Ge [P43212], +1.12% [110]/[001] shear strain by DFT-PBEsol (remark: without LO-TO splitting) -> maximum zone-center phonon frequency (no LO-TO splitting) 283 cm^-1 [measured: unstrained Ge (diamond, Fd-3m): highest zone-centre phonon = 300.6 cm⁻¹ (Raman)]
C2HfSi [Pmc21] by vdW-DF3-opt2 -> ΔE_f -0.19 eV atom⁻¹
wurtzite BP [P63mc], +0.8% uniaxial strain along [0001] by GFN1-xTB (tight binding) -> calculated E_g^dir 2.655 eV [measured: BP (F-43m): smallest direct gap = 4.25 eV (film, photo- and electroreflectance)]
Cs3RbS2 (cesium rubidium sulfide) [P-4m2], external pressure of 0.5 GPa by PBE0-1/3 -> calculated E_g^dir 4.160 eV
Al2B5N6P [R3m], +3% biaxial strain in the (0001) plane by DFT-r2SCAN -> lowest zone-centre optic mode frequency (negative when imaginary) 117.0 cm^-1
Sc2AlN3 [P-3m1] by DFT-r2SCAN -> calculated E_g^dir 2.281 eV
Cs3AuCl2 [I4/mmm] by MACE-MPA-0 (machine-learned potential) -> Voigt–Reuss–Hill shear modulus 4.65 GPa, VRH Young's modulus 12.24 GPa, elastic stiffness constant C11 16.78 GPa, elastic stiffness constant C12 10.56 GPa, elastic stiffness constant C13 5.26 GPa, elastic stiffness constant C33 24.35 GPa
LaO6Ra2Sb [R-3] by DFT-r2SCAN (remark: doubtful) -> compression modulus 128 GPa
IPZn [Cmcm] by DFT (LDA) -> electronic density of states near the Fermi level (within about 0.2 eV) 0.173 states/eV per atom
beta-Ge2Mo by rSCAN -> average volume per atom 15.1 Å^3/atom [measured: Ge2Mo (Pnma): volume = 15.65 Å³/atom (diffraction)]
L12 AuPd3 by DFT (LDA) -> electronic density of states near the Fermi level (within about 0.2 eV) 1.383 states/eV per atom
TiRh2 intermetallic [P63/mmc] by DFT-PBEsol -> ΔE_f -0.69 eV atom⁻¹
Mg2SSe [R-3m] by RS-DDH -> calculated energy band gap 3.10 eV
CHfNTi [P2/m] by DFT-HSE06 -> ΔE_f -1.44 eV atom⁻¹
fergusonite LaNbO4 [C2/c], +1.2% biaxial strain in the (001) plane by DFT-HSE06 -> calculated energy band gap 5.59 eV [measured: LaNbO4 (C2/c): optical gap = 4.35 eV (from a fit that allows for excitons, at an unstated temperature, by diffuse reflectance, on a powder)]
GeIrPd3Si3 [R3] by N12 -> ΔE_f -0.57 eV atom⁻¹
ZrCuZn2 intermetallic [F-43m], keeping the ZrAuZn2 lattice by DFT-r2SCAN -> electronic density of states near the Fermi level (within about 0.2 eV) 0.364 states/eV per atom, mean Fermi speed 6.520 10⁵ m/s, Drude ħω_p (rms average over x, y and z) 5.054 eV, orientationally averaged ρλ figure of merit 13.10 10⁻¹⁶ Ω m²
tetragonal scheelite BiVO4 [I41/a], +2% uniaxial strain along [001], other dimensions held by RS-DDH -> calculated E_g^dir 3.528 eV
LaLuY2O6 (lanthanum lutetium yttrium oxide) [Pm] by DFT-r2SCAN -> conduction-band effective mass 1.20 mₑ
As4Ge3 [P-43m] by PBEsol on HSE06 bands+SOC -> isotropic average of the electron mobility at room temperature 560.0 cm²/(V s), Tr(μ_h)/3 at room temperature 69.32 cm²/(V s)
In2La2Se3Te [Pm] by r²SCAN+SOC -> calculated E_g^dir 0.726 eV
Co3Pt6NiPd2 intermetallic [P-1] by DFT-PBEsol -> net magnetization 0.75 Bohr magnetons per atom
MgCd3Se4 (magnesium cadmium selenide) [Pmm2] by DFT-PBEsol -> lowest zone-centre optic mode frequency (negative when imaginary) 38.06 cm^-1
GaAl3Sb3As [Pmm2], -1.5% biaxial strain in the (100) plane by PBE0-1/3 -> lowest zone-centre optic mode frequency (negative when imaginary) 66.11 cm^-1
TiCo4Pt intermetallic [F-43m] by DFT-r2SCAN (remark: doubtful; without LO-TO splitting) -> maximum zone-center phonon frequency (no LO-TO splitting) 348 cm^-1
AgCuAl2O4 (silver copper aluminum oxide) [P-6m2] by DFT-r2SCAN -> ΔE_f -2.24 eV atom⁻¹
Ba2SrInN (barium strontium indium nitride) [P4/mmm] by MS-PBEl -> average volume per atom 33.7 Å^3/atom
SrCuSeF [P4/nmm], on the lattice of SrCuSF by DFT-PBEsol (remark: without LO-TO splitting) -> maximum zone-center phonon frequency (no LO-TO splitting) 340 cm^-1
AlCCl4CuO [P-1], +1% uniaxial strain parallel to [100] by r²SCAN+D4 -> average volume per atom 23.2 Å^3/atom [measured: unstrained AlCCl4CuO (P-1): volume = 24.41 Å³/atom (298 K, diffraction)]
NbRuNiAl [I-4m2] by SevenNet-l3i5 (machine-learned potential) -> ΔE_f -0.52 eV atom⁻¹
CaV2O6 (calcium vanadium oxide) [C2/m] by DFT-HSE06 -> calculated energy band gap 4.55 eV
Mg2HfZr7Zn2 intermetallic [I4mm], +3% uniaxial strain parallel to [001] by DFT-r2SCAN (remark: without LO-TO splitting) -> maximum zone-center phonon frequency (no LO-TO splitting) 225 cm^-1